Simulation summary

formula, space group, system, theory, cell volume per atom [Å3/atom], measured
orthorhombic RhCo2Ni, No. 25, -, DFT-LDA, 11.1, -
tetragonal URuSb2, No. 129, -, DFT-LDA, 20.6, -
Ti2Ta5, R-3m, +1% uniaxial strain along [11-20], EAM (force field), 18.0, -
monoclinic ordered NbSe0.5S0.5, No. 8, (001) plane strained biaxially by +2%, r2SCAN meta-GGA, 17.2, -
trigonal NbTaSi3C5, No. 156, -, DFT (PBEsol), 11.8, -
monoclinic In6NPAs4, No. 6, -, MACE-MPA-0 (machine-learned potential), 26.3, -
cubic MgMnCoPt, No. 216, -, DFT (PBEsol), 13.3, -
orthorhombic Mg3TeSe2, No. 71, (010) plane strained biaxially by -2%, r2SCAN meta-GGA, 21.8, -
orthorhombic TaMo6Cr, No. 65, -, r2SCAN meta-GGA, 15.4, -
1T-niobium(IV) sulfide, -, at 1.5 gigapascals, r2SCAN+D3(BJ), 18.7, -
cubic ordered Ta2.75Nb0.25Cr, No. 221, uniaxial strain ∥ [111]: -2%, PET-OMat-S (machine-learned potential), 16.6, -
tetragonal Mg2GdPd, No. 139, -, HSE06 hybrid DFT, 20.9, -
Ni2F5, C2/c, -, DFT (PBEsol), 10.5, -
triclinic Cu2ZnSiTe4, No. 1, -, PET-MAD-S 1.6 (machine-learned potential), 26.7, -
orthorhombic LaSc3As4, No. 65, -, DFT (PBEsol), 22.1, -
tetragonal Mg2GdLi, No. 139, -, HSEsol, 24.3, -
hexagonal CaAu2, No. 191, -, DFT (PBEsol), 21.7, CaAu2 (Imma): volume = 21.88 Å³/atom (diffraction)
rhombohedral Sc2CrCo3, No. 166, -, AM05, 13.1, -
hexagonal PbTiTeO6, No. 188, -, r2SCAN meta-GGA, 14.1, -
β-niobium hemicarbide, -, at 6 gigapascals, PET-OMat-S (machine-learned potential), 13.9, -
Li5Co2S4Br, Imm2, -, DFT (PBEsol), 16.2, -
tetragonal U2NBiSe2, No. 115, -, rVV10, 23.2, -
Rh3IrAl4, P4/mmm, at 10 GPa, PET-MAD-S 1.6 (machine-learned potential), 12.6, -
Au4Cu3, I4/mmm, -, r2SCAN meta-GGA, 15.0, -